Calculations on BaTm2NiO5 (Immm, no. 71) with r2SCAN+U yield a percentage of the positive CTE contribution offset by negative-Grüneisen modes at 300 K (r2SCAN+U) of 0.00 % and an average linear thermal expansivity at T = 300 K from a full QHA calculation with r2SCAN+U of 12.2 ppm/°C.
With r²SCAN, we obtain for Ba2MnZn2Sb2O2 (I4/mmm) a theoretical density of 6.27 g/cm³, an energy above the lowest-energy combination of other phases of 33 meV per atom, a cohesion energy of 3.76 eV per atom and an electronic DOS g(E_F) of 0.04 per eV per atom.
With rev-vdW-DF2, we obtain for nitrous oxide (Pnma, no. 62) a highest Γ-point phonon frequency without LO–TO splitting of 2312 cm^-1.
Calculations on BeZnGe2As4 (I-4, no. 82) (start: r²SCAN) with GW (G0W0 from r2SCAN) yield a computed bandgap energy of 1.5 eV.
Calculations on NaLiS (P4/nmm, no. 129) with BSE on r2SCAN yield a S K-edge XLD of 0.08 Mb and an energy of the first S K-edge peak below the conduction band minimum (BSE) of -0.2 eV.
Calculations on Sr-åkermanite (strontium magnesium disilicate) (P-42_1m, no. 113) with DD-r2SCANH with spin-orbit coupling yield a bandgap difference (lowest direct − fundamental, DD-r2SCANH) of 0.31 eV.
Calculations on barium metavanadate (C222, no. 21) with HSE06 yield a computed bandgap energy of 4.3 eV.
With HSE06+D3, we obtain for Sr2Mg(BO3)2 (C2/m, no. 12) a net magnetization of 0.0 μB per atom.
With r²SCAN, we obtain for Zr5Si2Bi (I4/mcm, no. 140) a majority-minus-minority spin polarisation of the current of 0.00 %, an ω_p,min over all directions of 2.30 eV, an intraband plasma frequency maximised over crystal directions of 2.64 eV, a resistivity–mean free path product of 22.0 10⁻¹⁶ Ω m², a product of bulk resistivity and mean free path along the most favourable axis of 17.4 10⁻¹⁶ Ω m² and a (ρλ)_max (worst axis) of 25.4 10⁻¹⁶ Ω m².
With Meep, on r2SCAN, we obtain for ScAlGe (Cmcm, no. 63) a wire-grid polarizer extinction ratio at 365 nm of 34.6 dB and a TM transmittance of the wire-grid polarizer at 365 nm of 65 %.
With r²SCAN, we obtain for Zr2Se (Pnnm) a theoretical density of 7.14 g/cm³, an energy above the lowest-energy combination of other phases of -14 meV per atom, a cohesion energy of 5.69 eV per atom and an electronic DOS g(E_F) of 0.60 per eV per atom.
With Boltzmann equation in r2SCAN+U, we obtain for α-Cu3V2O8 (P-1) (remark: without scattering by spins) a lattice thermal conductivity anisotropy κ_max/κ_min at 300 K (r2SCAN+U, BTE) of 2.65, a lattice thermal conductivity along the least conductive direction at 300 K (BTE, r2SCAN+U) of 1.43 W m-1 K-1, an orientation-averaged phonon thermal conductivity at T = 300 K from r²SCAN+U Boltzmann transport calculations of 2.61 W m-1 K-1 and a r2SCAN+U direction-averaged lattice thermal conductivity κ_L for 50 nm grains at 300 K of 2.1 W m-1 K-1.
With r²SCAN, we obtain for Pr2Cu5Al5 (Pmmm, no. 47) an E_form of -0.4 eV per atom.
With r²SCAN, we obtain for AgCuZnSnTe4 (I-4, no. 82) a V/N of 30 Å³ per atom.
With r²SCAN, we obtain for magnesium chromate (Cmcm, no. 63) a r2SCAN phonon thermal conductivity in the a direction at 300 K from Boltzmann transport theory of 13.33 W m-1 K-1, a κ_ph(300 K) parallel to b from the Peierls–Boltzmann equation at the r²SCAN level of 8.27 W m-1 K-1, a phonon thermal conductivity along the c axis at 300 K from r2SCAN Boltzmann transport calculations of 7.33 W m-1 K-1, a Λ_50 at 300 K (phonon BTE, r2SCAN) of 22.8 nm, a r2SCAN-BTE orientationally averaged lattice thermal conductivity at 300 K in the isotopically pure limit of 9.74 W m-1 K-1 and a four-phonon scattering rate of heat-carrying phonons normalized to their total rate at 300 K (Boltzmann equation, r2SCAN functional) of 8.4 %.
With r²SCAN, we obtain for MgZn2-type TmRu2 a theoretical density of 12.00 g/cm³, an energy above the lowest-energy combination of other phases of -93 meV per atom and an electronic DOS g(E_F) of 0.99 per eV per atom.
With r2SCAN+rVV10, we obtain for Bi3Se2S2 (C2/m, no. 12) a net magnetization of 0.0 μB per atom.
With r²SCAN, we obtain for Fe2Pd5(1 1 -3) (C2/c, no. 15) a vacuum work function of 4.7 eV.
Calculations on Tm3Pt (Pnma, no. 62) (no spin) with r²SCAN yield a bulk modulus B_0 of 61 GPa.
Calculations on Zn2SiTe4(1 0 1) (I-42m, no. 121) with r2SCAN+rVV10 yield an ionization potential (IP) of 5.4 eV.
With HSE06, we obtain for La3Zn3Ge2SbO14 (P321, no. 150) a computed bandgap energy of 4.8 eV.
Calculations on Ge5S6 (R-3m) with r2SCAN+D4 yield an E_form of -0.2 eV per atom.
Calculations on MgSc2O4 (Fd-3m, no. 227) with r²SCAN yield an optical permittivity ε_opt of 3.71, a lowest optical phonon frequency ω_opt(Γ) of 132 cm^-1, an ω_max(Γ) with LO–TO splitting of 700 cm^-1 and a mean polar phonon frequency of 342 cm^-1.
In the lab, Ag2GeS3 (Cmc21) shows a band gap of 2.04 eV (powder, UV-vis diffuse reflectance). Calculations on Ag2GeS3 (Cmc21) with HSE06 yield a computed bandgap energy of 1.6 eV.
With r2SCAN+rVV10, we obtain for Y4Sb3 (I-43d, no. 220) a shear modulus of 36 GPa and an E of 93 GPa.
Calculations on RhCu2Ga7 (P4/mnc, no. 128) (compare: mixture) with LDA against the same mixture relaxed again yield a ΔE_LDA vs. competing-phase mixture of 20 meV per atom.
Calculations on Ba2BiNbO6(11-20) (R-3, no. 148) with r²SCAN (remark: may be polar) yield a γ_surf of 1.1 J/m².
Calculations on Al2SiTe (I-42d, no. 122) (temperature: 600, carriers: electrons, doping: 19) with r²SCAN yield an electron mobility μ_e at 600 K along the second-highest-mobility axis (AMSET) of 89 cm²/(V s), a ratio of POP to total scattering rate for electrons in the pristine crystal at T = 600 K of 88 %, an intrinsic electron–polar-phonon scattering rate at 600 K of 45.2 per ps, a μ_n from AMSET at 600 K and 10¹⁹ electrons/cm³ of 53 cm²/(V s), an n-type electrical conductivity from AMSET at a carrier density of 10¹⁹ cm⁻³ and T = 600 K of 85 S/cm and an n-type PF_max at 600 K (AMSET, best axis) of 34.7 μW/(cm K²).
With r²SCAN, we obtain for Gd3ONSe2 (C2/m, no. 12) (remark: the magnetic order is undecided) a net magnetization of 0.0 μB per atom.
With r2SCAN+rVV10, we obtain for CaPtP (P6_3/mmc, no. 194) a shear modulus of 43 GPa and an E of 114 GPa.
Calculations on BaAg3Cd2 (P6/mmm) with r²SCAN yield a computed bandgap energy of 0.0 eV.
Calculations on Chevrel phase CaMo6Se8 with r2SCAN+rVV10, from the Fermi surface yield an average plasma frequency ω_p of 1.10 eV.